Simulation summary

We ran rev-vdW-DF2 on rutile VO2 (under biaxial strain of +1.2% in the (001) plane) and found that its calculated VBM–CBM gap is 0.00 eV. In experiments on unstrained VO2 (monoclinic M1, P21/c), the optical gap is 0.6 eV (insulating phase).

When Cd2Hg2STe3 (Pm) (+2.4% biaxial strain in the (100) plane) is calculated with PW91, the calculated VBM–CBM gap is 0.00 eV.

We ran GGA-PBE on a free-standing 2D crystal of WMoTe4 and found that its calculated VBM–CBM gap is 1.06 eV.

We ran HSE06@PBE on Cs2PbCdBr6 (Pmm2) (in the unit cell of Cs2PbZnBr6) and found that its calculated VBM–CBM gap is 2.42 eV.

When EuPbSeTe (R3m) (under biaxial strain of -0.75% in the (0001) plane) is calculated with GGA-PBEsol (remark: doubtful: the gap is so narrow that the bands may be crossed or inverted), the calculated VBM–CBM gap is 0.07 eV.

When YGa3O6 (R3) is calculated with GGA-PBE, the calculated VBM–CBM gap is 2.66 eV.

We ran GGA-PBEsol on La2ZnTiO6 (Fm-3m) and found that its calculated VBM–CBM gap is 2.34 eV. When La2ZnTiO6 (P21/c) is measured, the band gap is 3.9 eV (powder, diffuse reflectance).

When BiNbBr8 (C2/m) (under biaxial strain of -1.5% in the (001) plane) is calculated with HSE06@PBE, the calculated VBM–CBM gap is 1.50 eV.

When In6AsPO8 (P23) is calculated with DFT-LDA, the calculated VBM–CBM gap is 0.31 eV.

We ran HSE06@PBE on Sn4Se5S3 (Cm) (-1% strain applied along the [100] axis) and found that its calculated VBM–CBM gap is 1.05 eV.

When Li2TaNbO6 (R-3) is calculated with GW (G0W0 from PBE), the calculated VBM–CBM gap is 4.03 eV.

We ran HSE06@PBE on MgHgSeTe (R3m) (-3% strain applied along the [1-100] axis) and found that its calculated VBM–CBM gap is 0.89 eV.